{"formula": "MgGeTi2O6", "sg": "R3", "case": "neutral Mg vacancy, 40-atom cell, from the pure elements", "xc": "PBE", "ΔEf [eV]": 3.28}
{"formula": "LiBaBi", "sg": "P-62m", "xc": "PBE", "heat of formation [eV atom⁻¹]": -0.81}
{"formula": "zinc aluminate", "sg": "I41/amd", "xc": "PBE", "calculated widest DOS gap near the Fermi level EF [eV]": 4.062, "calculated gap between the highest occupied and lowest unoccupied levels [eV]": 4.062}
{"formula": "In2CS", "sg": "P3m1", "case": "(11-20) surface, 3.8 Å film", "xc": "PBEsol", "CBM depth below vacuum [eV]": 4.08}
{"formula": "BiSbTe3", "case": "sheet", "xc": "PBE+D3(BJ)", "ionization energy [eV]": 5.07}
{"formula": "In2Ga3AlN6", "sg": "P3m1", "case": "V_{In}^{0} (site 1 of 2), 36-atom cell", "xc": "r2SCAN+D4", "total spin magnetic moment of the cell [μ_B]": 3, "max. atomic spin moment ms [μ_B]": 0.570}
{"formula": "InAlPSb", "sg": "P3m1", "case": "(11-20) surface, 4.3 Å film", "xc": "r²SCAN", "calculated minimum vertical band gap [eV]": 2.104}
{"formula": "NiCu2Al", "sg": "F-43m", "xc": "r²SCAN", "D(E) averaged from about 0.2 eV below to about 0.2 eV above EF [states/eV per atom]": 0.385, "mean Fermi velocity ⟨vF⟩ [10⁵ m/s]": 8.384, "Hill shear modulus [GPa]": 45.28, "E_VRH [GPa]": 124.7, "elastic stiffness coefficient c11 [GPa]": 175.6, "elastic stiffness coefficient c12 [GPa]": 164.8}
{"formula": "Ti2SiGe", "sg": "Cmmm", "case": "(010) surface, 6.5 Å film", "xc": "vdW-DF-C09", "remark": "doubtful: it includes the strain energy of another functional's geometry", "E_surf [J m⁻²]": 1.43}
{"formula": "YZnPO", "sg": "R-3m", "case": "(11-20) surface, 5.8 Å film", "xc": "PBEsol", "ionization energy [eV]": 4.32}
{"formula": "Li2HfMoO6", "sg": "R3", "case": "W substituting for Mo, 1 in 4", "xc": "PBEsol", "substitutional energy [eV]": -0.98}
{"formula": "BiSbSe3", "case": "sheet", "xc": "HSE06@PBE", "ionization energy [eV]": 5.96}
{"formula": "rocksalt rubidium fluoride", "sg": "Fm-3m", "experiment": "volume = 22.43 Å³/atom (diffraction)", "xc": "LAK", "volume [Å^3/atom]": 22.1}
{"formula": "Ga2SeS", "sg": "R3m", "case": "sheet, 1 layer", "xc": "r2SCAN+D3(BJ)", "remark": "doubtful: it includes the strain energy of another functional's geometry", "heat of formation [eV atom⁻¹]": -0.69}
{"formula": "Ga5As4Sb", "sg": "Imm2", "case": "(010) surface, 10.2 Å film", "xc": "PBEsol", "ionization energy [eV]": 4.62}
{"formula": "AlIn3NSb3", "sg": "R3m", "case": "C_{N}, under +1.2% of biaxial strain in the (0001) plane (on the ordered crystal's own axes), 1 in 4", "xc": "MACE-MPA-0 (machine-learned potential)", "substitutional energy [eV]": 1.66}
{"formula": "Pb4SO3", "case": "sheet", "xc": "PBE", "CBM depth below vacuum [eV]": 2.63}
{"formula": "Ga2Al4PAs5", "sg": "P3m1", "xc": "PET-OMat-S (machine-learned potential)", "elastic stiffness coefficient c44 [GPa]": 36.12}
{"formula": "LuGaO3", "sg": "R3c", "xc": "PBE0", "calculated VBM–CBM gap [eV]": 5.47}
{"formula": "Hf2TiCN2", "sg": "Imm2", "case": "(010) surface, 4.5 Å film", "xc": "r²SCAN", "D(E) averaged from about 0.2 eV below to about 0.2 eV above EF [states/eV per atom]": 0.457}
{"formula": "LaSc3", "sg": "Pm-3m", "xc": "MACE-MPA-0 (machine-learned potential)", "volume [Å^3/atom]": 27.7}
{"formula": "cubic cadmium selenide", "sg": "F-43m", "case": "(110) surface, 12.9 Å film", "xc": "PBEsol+D3(BJ)", "remark": "doubtful: it includes the strain energy of another functional's geometry", "E_surf [J m⁻²]": 0.56}
{"formula": "hexagonal germania", "case": "(0001) surface, 13.3 Å film", "xc": "PBEsol+SOC", "E_surf [J m⁻²]": 0.61}
{"formula": "MoO3-II", "sg": "P21/m", "experiment": "MoO3 (orthorhombic alpha-MoO3, Pnma): smallest direct gap = 3.2 eV (nanostructure, diffuse reflectance spectroscopy)", "xc": "GLLB-SC", "calculated minimum vertical band gap [eV]": 4.134}